hexagonal Co$_2$Ge (P6$_3$/mmc) (at 5 GPa) was studied in PET-MAD-S 1.6 (machine-learned potential), where its volume equals 10.9 Å³ per atom.

Ge$_4$SSe$_3$ (Pm) was studied in rev-vdW-DF2, where its volume equals 22.8 Å³ per atom.

perovskite BaZrS3 (Pnma) (-1.5% biaxial strain in the (010) plane) was studied in PET-OMat-S (machine-learned potential), where its volume equals 24.9 Å³ per atom.

Within PET-OMat-S (machine-learned potential), LaCrGe3 (P63/mmc) (+1.5% biaxial strain in the (10-10) plane) is found to have a volume of 19.7 Å³ per atom. As measured, unstrained LaCrGe3 (P63/mmc) has a volume of 19.20 Å³/atom (295 K, diffraction).